Simulation summary

HSE06 hybrid DFT predicts that Si(Sb) in rhombohedral CdInSbTe (R3m, #160) (1 in 7) has a computed max. energy gap near E_F of 0.752 eV and a computed gap between the highest occupied and lowest unoccupied levels of 0.000 eV.

HSE06 hybrid DFT gives neutral H(i) in orthorhombic Lu2Te3 (Fddd, #70) (40-atom cell) a computed max. energy gap near E_F of 1.284 eV and a computed gap between the highest occupied and lowest unoccupied levels of 0.000 eV.

r2SCANh gives a neutral As-on-P antisite in Ca2MgPAs (Cmc21) (30-atom cell) a computed max. energy gap near E_F of 2.182 eV and a computed gap between the highest occupied and lowest unoccupied levels of 2.182 eV.

Measurements on PdS (P42/m) find a band gap of 1.6 eV (approximate, n-type). PBE0 gives Ni(Pd) (site 3 of 3) in vysotskite (PdS) (1 in 16) a computed max. energy gap near E_F of 1.547 eV and a computed gap between the highest occupied and lowest unoccupied levels of 1.547 eV.

HSE06 hybrid DFT predicts that Ta(Ni) in rhombohedral Ba3NiO4 (R-3c, #167) (1 in 4) (remark: doubtful) has a computed max. energy gap near E_F of 1.007 eV.

PBEsol0 gives S(O) (site 4 of 4) in orthorhombic CsBiNb2O7 (Pmc2_1, #26) (3.57% S) a computed max. energy gap near E_F of 3.808 eV and a computed gap between the highest occupied and lowest unoccupied levels of 3.808 eV.

DFT (PBEsol) gives Cd2HgZn3S6 (P3m1) a computed max. energy gap near E_F of 0.810 eV and a computed gap between the highest occupied and lowest unoccupied levels of 0.810 eV.

HSE06 hybrid DFT gives double perovskite Sr2AlTaO6 a computed max. energy gap near E_F of 5.273 eV and a computed gap between the highest occupied and lowest unoccupied levels of 5.273 eV.

PBE0 predicts that Ag(Cu) in monoclinic NaTl3Cu4Te2O12 (C2/m, #12) (1 in 8) (remark: not the ground state) has a computed max. energy gap near E_F of 2.643 eV, a computed gap between the highest occupied and lowest unoccupied levels of 2.643 eV and a maximum site-projected spin moment of 0.743 μB.

r2SCAN+D3(BJ)-ATM predicts that Br(F) (5-fold site) in monoclinic K2ZrF6 (C2/c, #15) (1 in 24) has a computed max. energy gap near E_F of 4.979 eV and a computed gap between the highest occupied and lowest unoccupied levels of 4.979 eV.

DD-RSH-CAM predicts that orthorhombic FrNa2P (Pmmn, #59) has a computed max. energy gap near E_F of 0.827 eV and a computed gap between the highest occupied and lowest unoccupied levels of 0.827 eV.

r2SCANh gives neutral V(Te) in cubic NaAu3HfTe4 (P-43m, #215) (36-atom cell) a computed max. energy gap near E_F of 1.052 eV and a computed gap between the highest occupied and lowest unoccupied levels of 1.052 eV.

Experiment gives MnSe (NaCl type, Fm-3m) a band gap of 2.5 eV. HSE06 hybrid DFT predicts that orthorhombic MnSe (Pmm2, #25) has a computed max. energy gap near E_F of 2.298 eV, a computed gap between the highest occupied and lowest unoccupied levels of 2.298 eV and a maximum site-projected spin moment of 4.489 μB.

HSE06 hybrid DFT gives orthorhombic Ca2TiO4 (Fddd, #70) a computed max. energy gap near E_F of 5.276 eV and a computed gap between the highest occupied and lowest unoccupied levels of 5.276 eV.

sX-LDA predicts that neutral Sc(Y) (site 1 of 2) in monoclinic Y3Sc2InN6 (P2/m, #10) (24-atom cell) has a computed max. energy gap near E_F of 1.140 eV and a computed gap between the highest occupied and lowest unoccupied levels of 1.140 eV.

HSE12s predicts that trigonal ZrPtS3Se (P3m1, #156) has a computed max. energy gap near E_F of 0.975 eV and a computed gap between the highest occupied and lowest unoccupied levels of 0.975 eV.

HSE06 hybrid DFT predicts that Fe substituting for Sn in Zn2SnSiN4 (I-4) (1 in 5) has a computed max. energy gap near E_F of 2.241 eV, a computed gap between the highest occupied and lowest unoccupied levels of 0.000 eV, a net μ_spin per cell of 4 μB and a maximum site-projected spin moment of 3.649 μB.

LDA+U gives NaFeSe2O8 (C2/m) a computed max. energy gap near E_F of 1.297 eV and a computed gap between the highest occupied and lowest unoccupied levels of 1.297 eV.

Experimentally, GaTaO4 (P2/c) has a band gap of 4.61 eV (powder, diffuse reflectance). B3PW91 gives wolframite-type GaTaO4 a computed max. energy gap near E_F of 5.406 eV and a computed gap between the highest occupied and lowest unoccupied levels of 5.406 eV.

PBE0 predicts that Br(Cl) in monoclinic VH4O2Cl2 (C2/m, #12) (1 in 10) (remark: not the ground state) has a computed max. energy gap near E_F of 4.555 eV, a computed gap between the highest occupied and lowest unoccupied levels of 4.555 eV, a net μ_spin per cell of 15 μB and a maximum site-projected spin moment of 2.427 μB.

r2SCAN meta-GGA gives Ga4BNP4 (Cm) a computed max. energy gap near E_F of 0.739 eV and a computed gap between the highest occupied and lowest unoccupied levels of 0.739 eV.

r2SCAN50 predicts that neutral V(Ga) (site 4 of 4) in trigonal ordered In0.375Ga0.5Al0.125N (P3m1, #156) (48-atom cell) (remark: doubtful) has a computed max. energy gap near E_F of 2.428 eV and a computed gap between the highest occupied and lowest unoccupied levels of 2.428 eV.

HISS predicts that N(O) in rhombohedral AcOH (R-3m, #166) (1 in 8) (remark: doubtful) has a computed max. energy gap near E_F of 2.432 eV.

When undoped ZrS3 (ZrSe3 type, P21/m) is measured, the optical gap is 2.2 eV (optical absorption). HSE06+D3(BJ) predicts that Ti(Zr) in monoclinic ZrS3 (P2_1/m, #11) (1 in 8) has a computed max. energy gap near E_F of 1.891 eV and a computed gap between the highest occupied and lowest unoccupied levels of 1.891 eV.

HSE06 hybrid DFT gives neutral Te(Cd) (site 3 of 4) in monoclinic ordered CdSe0.75Te0.25 (Pm, #6) (32-atom cell) a computed max. energy gap near E_F of 0.654 eV, a computed gap between the highest occupied and lowest unoccupied levels of 0.654 eV, a net μ_spin per cell of 2 μB and a maximum site-projected spin moment of 0.640 μB.

evGW0@r2SCAN predicts that Mo(Ge) in Ge (1 in 54) (remark: doubtful: the step to a band edge, which was taken from another method's bands, may not hold here) has a computed max. energy gap near E_F of 0.558 eV and a computed gap between the highest occupied and lowest unoccupied levels of 0.558 eV.

HSE06 hybrid DFT gives neutral Sn(i) in triclinic Pb2CdSn3S6 (P-1, #2) (36-atom cell) a computed max. energy gap near E_F of 0.337 eV and a computed gap between the highest occupied and lowest unoccupied levels of 0.337 eV.

In the lab, CuSeO3 (phase not stated) shows a band gap of 3.9 eV. HSE06 hybrid DFT gives perovskite CuSeO3 (remark: doubtful) a computed max. energy gap near E_F of 3.123 eV.

r2SCAN0 predicts that a neutral Al vacancy in KAlC2O6 (R-3) (40-atom cell) has a computed max. energy gap near E_F of 5.971 eV, a computed gap between the highest occupied and lowest unoccupied levels of 0.000 eV, a net μ_spin per cell of 3 μB and a maximum site-projected spin moment of 0.261 μB.

DD-RSH-CAM gives monoclinic Zn2SnSi2O8 (C2/m, #12) a computed max. energy gap near E_F of 5.678 eV and a computed gap between the highest occupied and lowest unoccupied levels of 5.678 eV.

PBE0@PBE gives Sn(As) in rhombohedral Tl3AsS3 (R3m, #160) (under +1.6% of biaxial strain in the (0001) plane, 1 in 4) (remark: doubtful) a computed max. energy gap near E_F of 0.951 eV.

vdW-DF2 predicts that Hf(Cu) in tetragonal BaCu2O2 (I4_1/amd, #141) (1 in 12) (remark: doubtful) has a computed max. energy gap near E_F of 0.660 eV.